{"formula": "calcite-type FeCO₃", "xc": "AM05", "elastic constant C33 [GPa]": 128, "elastic constant C44 [GPa]": 43.8, "elastic constant C66 [GPa]": 53.3, "measured": "C33 125 GPa (by Brillouin spectroscopy), C44 41 GPa (by Brillouin spectroscopy), C66 59 GPa (give or take 3, by Brillouin spectroscopy)"}
{"formula": "hcp Co", "sg": "P6₃/mmc", "xc": "DFT (PBEsol)", "elastic constant C33 [GPa]": 471, "elastic constant C44 [GPa]": 112, "elastic constant C66 [GPa]": 112, "measured": "C33 358 GPa (hexagonal, 298 K), C44 75.5 GPa (hcp, single crystal), C66 71 GPa (hexagonal, single crystal)"}
{"formula": "cubic Cs₂AgBiBr₆", "sg": "Fm3̄m", "xc": "revPBE+D3", "elastic constant C33 [GPa]": 38.1, "elastic constant C44 [GPa]": 7.5, "elastic constant C66 [GPa]": 7.5, "measured": "C44 8.56 GPa (single crystal, inelastic X-ray scattering)"}
{"formula": "half-Heusler NbFeSb", "xc": "LAK", "elastic constant C33 [GPa]": 328, "elastic constant C44 [GPa]": 71.0, "elastic constant C66 [GPa]": 71.0}
{"formula": "CdTe", "xc": "PBE+D3", "elastic constant C33 [GPa]": 49.8, "elastic constant C44 [GPa]": 18.1, "elastic constant C66 [GPa]": 18.1, "measured": "C44 19.6 GPa (zinc blende)"}
{"formula": "L12 ZrRh₃", "sg": "Pm3̄m", "xc": "DFT (PBEsol)", "elastic constant C33 [GPa]": 355, "elastic constant C44 [GPa]": 161, "elastic constant C66 [GPa]": 161}
{"formula": "inyoite (CaB₃O₃(OH)₅·4H₂O)", "xc": "DFT (PBEsol)", "elastic constant C33 [GPa]": 65.2, "elastic constant C44 [GPa]": 23.9, "elastic constant C66 [GPa]": 19.6}
{"formula": "skutterudite LaRu₄Sb₁₂", "xc": "HSEsol", "remark": "perhaps far from converged in the k-mesh", "elastic constant C33 [GPa]": 236, "elastic constant C44 [GPa]": 48.0, "elastic constant C66 [GPa]": 48.0}
{"formula": "cubic NbN", "sg": "Fm3̄m", "xc": "OFR2", "elastic constant C33 [GPa]": 708, "elastic constant C44 [GPa]": 71.8, "elastic constant C66 [GPa]": 71.8, "measured": "C44 117 GPa (295 K, neutron scattering)"}
{"formula": "A15 V3Si", "sg": "Pm-3n", "xc": "revPBE", "elastic constant C33 [GPa]": 236, "elastic constant C44 [GPa]": 65.4, "elastic constant C66 [GPa]": 65.4, "measured": "C44 81 GPa (300 K)"}
{"formula": "δ-MoN", "sg": "P63mc", "xc": "r2SCAN+D4", "elastic constant C33 [GPa]": 770, "elastic constant C44 [GPa]": 262, "elastic constant C66 [GPa]": 157}
{"formula": "cubic CeOs₄P₁₂", "sg": "Im3̄", "xc": "LAK", "elastic constant C33 [GPa]": 348, "elastic constant C44 [GPa]": 131, "elastic constant C66 [GPa]": 131}
{"formula": "wurtzite BeO", "sg": "P6₃mc", "xc": "RPBE", "elastic constant C33 [GPa]": 439, "elastic constant C44 [GPa]": 134, "elastic constant C66 [GPa]": 151, "measured": "C33 494 GPa (bromellite), C44 153 GPa (bromellite, 298 K), C66 152 GPa (single crystal)"}
{"formula": "orthorhombic Cd₂SiO₄", "sg": "Fddd", "xc": "rev-vdW-DF2", "elastic constant C33 [GPa]": 265, "elastic constant C44 [GPa]": 21.3, "elastic constant C66 [GPa]": 39.1}
{"formula": "chalcopyrite CuAlS₂", "xc": "r2SCAN0", "elastic constant C33 [GPa]": 121, "elastic constant C44 [GPa]": 52.3, "elastic constant C66 [GPa]": 51.2}
{"formula": "phenakite (Be₂SiO₄)", "xc": "optB88-vdW", "elastic constant C33 [GPa]": 382, "elastic constant C44 [GPa]": 85.8, "elastic constant C66 [GPa]": 89.7, "measured": "C33 391 GPa, C44 91.4 GPa"}
{"formula": "matlockite-type BaClF", "sg": "P4/nmm", "xc": "PBE0", "elastic constant C33 [GPa]": 61.4, "elastic constant C44 [GPa]": 19.7, "elastic constant C66 [GPa]": 21.9, "measured": "C33 65.6 GPa (sound velocities), C44 20.4 GPa (sound velocities), C66 23.8 GPa (sound velocities)"}
{"formula": "Ca3Cr2Si3O12", "sg": "Ia-3d", "xc": "PBE+D3", "elastic constant C33 [GPa]": 289, "elastic constant C44 [GPa]": 79.1, "elastic constant C66 [GPa]": 79.1, "measured": "C44 84 GPa (uvarovite, garnet, single crystal, 298 K)"}
{"formula": "monoclinic As₂Te₃", "xc": "revTPSS", "elastic constant C33 [GPa]": 39.4, "elastic constant C44 [GPa]": 37.3, "elastic constant C66 [GPa]": 13.2}
{"formula": "scheelite CaWO₄", "xc": "revTPSS", "elastic constant C33 [GPa]": 125, "elastic constant C44 [GPa]": 29.7, "elastic constant C66 [GPa]": 35.3, "measured": "C33 128 GPa (single crystal, 293 K), C44 33.609 GPa (single crystal), C66 44.9 GPa (single crystal, 293 K)"}
{"formula": "ZnSe", "xc": "vdW-DF2", "elastic constant C33 [GPa]": 66.5, "elastic constant C44 [GPa]": 31.8, "elastic constant C66 [GPa]": 31.8, "measured": "C44 44.1 GPa (cubic ZnS structure)"}
{"formula": "monoclinic Ca₄GdO(BO₃)₃", "sg": "Cm", "xc": "revPBE", "elastic constant C33 [GPa]": 144, "elastic constant C44 [GPa]": 29.9, "elastic constant C66 [GPa]": 46.9}
{"formula": "rock-salt RbCl", "sg": "Fm-3m", "xc": "revTPSS", "elastic constant C33 [GPa]": 31.5, "elastic constant C44 [GPa]": 5.1, "elastic constant C66 [GPa]": 5.1, "measured": "C44 4.75 GPa (single crystal, 222 K)"}
{"formula": "spinel-type K₂Zn(CN)₄", "xc": "MS2", "elastic constant C33 [GPa]": 26.0, "elastic constant C44 [GPa]": 3.8, "elastic constant C66 [GPa]": 3.8}